{"formula": "V2NbSi6", "sg": "C222", "xc": "DFT-LDA", "remark": "doubtful: it includes the strain energy of another functional's geometry", "formation energy from the elements [eV atom⁻¹]": -0.56}
{"formula": "Zn3MgO4", "sg": "I-42m", "xc": "GW (G₀W₀@PBE)", "calculated band-gap energy [eV]": 2.68, "experimental value": "Mg0.25Zn0.75O (alloy, wurtzite, P63mc): band gap 3.8 eV (film, 300 K, optical absorption)"}
{"formula": "Fe2Co3Pt3", "sg": "P-4m2", "xc": "SevenNet-0 (machine-learned potential)", "formation energy from the elements [eV atom⁻¹]": -0.12}
{"formula": "Al2NP", "sg": "P3m1", "xc": "GGA-PBE", "bulk modulus [GPa]": 111}
{"formula": "Nb2BiTaLi4O12", "sg": "R3", "case": "uniaxial [0001] strain of +3%", "xc": "r2SCAN+D3(BJ)", "electron band mass [m0]": 2.38}
{"formula": "CdGeAs4P2", "sg": "P-6m2", "case": "at 3 GPa", "xc": "GGA-PBEsol", "average volume per atom [Å3/atom]": 18.0}
{"formula": "Ni4FeNd", "sg": "P-6m2", "case": "at p = 4 GPa", "xc": "GGA-PBEsol", "net magnetic moment μ [μB per atom]": 1.07, "experimental value": "Ni4FeNd (P6/mmm) at ambient pressure: saturation moment per atom 0.895 μB"}
{"formula": "bromellite (BeO)", "case": "(0001) plane strained biaxially by -0.5%", "xc": "GW (G₀W₀@PBEsol)", "calculated E_g^dir [eV]": 10.49, "experimental value": "unstrained BeO (wurtzite, P63mc): band gap 10.6 eV"}